DFT results

CuSn3O4 (P4mm) (+3% biaxial strain in the (001) plane, other dimensions held) was studied in optB88-vdW, where its electronic density of states near the Fermi level (within about 0.2 eV) equals 0.237 states/eV per atom. Within DFT (r2SCAN), ScNbB4 (#191) is found to have a bulk elastic modulus of 243 GPa. Within DFT (r2SCAN), NaTlO (#186) (biaxial ε_∥ = +0.5%, (0001) plane) is found to have an average volume per atom of 20 Å³ per atom. CaCd2As2 (P-3m1) (-1.5% biaxial strain in the (0001) plane) was studied in DFT (r2SCAN), where its average volume per atom equals 24 Å³ per atom. In the lab, unstrained CaCd2As2 (P-3m1) shows a volume of 23.99 Å³/atom (diffraction).